Calculated properties

With r2SCAN+D3(BJ), we obtain for NbW3S8 (Cm) a lattice constant a of 11.15 Å, a lattice constant b of 6.440 Å, a lattice constant c of 6.317 Å, a density of 6.896 g/cm³, a mean distance to the nearest neighbour of 2.410 Å and a β of the conventional cell of 107.1 °. Calculations on FeSi (P213) (on the lattice of RuSi) with LAK yield a magnetic moment of 1.04 μB per atom. In experiments on unstrained FeSi (phase not stated), the saturation moment per atom is 0.1 μB (5 K, disordered alloy, per Fe atom, magnetisation measurements). With BLYP, we obtain for As2Ga3InP2 (Pmm2) (biaxial ε_∥ = -0.5%, (001) plane) a hole mass (harmonic mean over directions) of 0.122 m_e. Calculations on Co2GePt2Si (Pm) with vdW-DF-cx yield a magnetic moment of 0.17 μB per atom. Calculations on defect chalcopyrite Al2HgTe4 with PBEsol yield a formation energy of -0.34 eV per atom. With LDA, we obtain for 1T-HfSe2 a volume of 23.1 Å³ per atom. Calculations on AuIn (Cmmm) with PBE+D3(BJ) yield a density of states within about 0.2 eV of the Fermi level of 0.408 states/eV per atom and a mean Fermi velocity of 9.109 10⁵ m/s. With PBEsol, we obtain for Hf3O8Zr (P-4m2) a volume of 10.9 Å³ per atom. Calculations on CuGaIn4S8 (F-43m) (biaxial ε_∥ = -2%, (111) plane) with rev-vdW-DF2 yield a density of states within about 0.4 eV of the Fermi level of 0.074 states/eV per atom. With PBE, we obtain for C4Si3Ta (P3m1) (+1.5% uniaxial strain parallel to [11-20]) a density of states within about 0.4 eV of the Fermi level of 0.155 states/eV per atom, an energy relative to the unstrained cell of 2.881 meV/atom and a uniaxial stress, positive in tension of 5.448 GPa. With revTPSS, we obtain for PdTe4Zr (P2/m) a density of states within about 0.2 eV of the Fermi level of 0.527 states/eV per atom. Calculations on GeO6PbTi2 (P4/mmm) (at 5 GPa) with LDA (remark: doubtful) yield an electron effective mass of 0.60 electron masses. With rSCAN, we obtain for AuIn2 (Fm-3m) (+1% biaxial strain in the (001) plane) a density of states within about 0.2 eV of the Fermi level of 0.332 states/eV per atom and a mean Fermi velocity of 11.96 10⁵ m/s. Calculations on CrO6RbV (Imma) with PET-OMat-S (machine-learned potential) (remark: without LO-TO splitting) yield a highest zone-center phonon of 782 cm⁻¹. With PET-OMat-S (machine-learned potential), we obtain for Ag2Cu2In3Sn (Pmm2) a volume of 20.3 Å³ per atom. With rev-vdW-DF2, we obtain for Re2SSe7W2 (P3m1) a formation energy of -0.38 eV per atom. With MACE-MPA-0+D3(BJ) (machine-learned potential), we obtain for S7SeSn4 (R3m) (biaxial ε_∥ = +3.6%, (0001) plane) a volume of 24.4 Å³ per atom. Calculations on Ge4Sn3Te7 (C2/m) (biaxial ε_∥ = +1.5%, (010) plane) with PET-MAD-S 1.6 (machine-learned potential) yield an energy relative to the unstrained cell of 3.103 meV/atom and a mean in-plane stress, positive in tension of 1.101 GPa. Calculations on In8As5Sb3 (Pm) (-1.5% biaxial strain in the (100) plane) with PBE yield a longest distance from In to its first shell of neighbours of 2.868 Å and a strain normal to the (100) plane of 1.042 %. Calculations on hexagonal La2O3 (P-3m1) with r2SCAN yield a volume of 16.4 Å³ per atom. Measurements on La2O3 (Ia-3) find a volume of 18.62 Å³/atom (diffraction). With r2SCAN+rVV10, we obtain for AsScSe2Te (R3m) an electron effective mass of 1.01 electron masses. Calculations on SiSn (Imm2) with SevenNet-0 (machine-learned potential) yield a bulk modulus of 54 GPa. Calculations on As6GaIn5 (Cm) (biaxial ε_∥ = +3.6%, (001) plane) with PBE yield a volume of 30.2 Å³ per atom. With rev-vdW-DF2, we obtain for rock-salt GeSe (Fm-3m) a formation energy of -0.25 eV per atom. Experiment gives GeSe (Pnma) a formation enthalpy of -50.3 kJ/mol (298.15 K).